DFT results

Formula & Symmetry & Case & Method & Remark & Calculated band gap [eV] & experiment \\
\hline
SrMgF4 & P21 & - & B3LYP & - & 9.18 & - \\
defect chalcopyrite HgIn$_{2}$Se$_{4}$ & - & - & r2SCAN+D4 & - & 1.05 & band gap 1.45 eV \\
TiS3 & P21/m & on the r2SCAN+rVV10 structure & B3LYP & it relaxed far from the starting structure & 1.56 & band gap 1.07 eV (optical absorption) \\
KZn4B3O9 & P2/c & structure from r2SCAN relaxation & HISS & - & 5.72 & - \\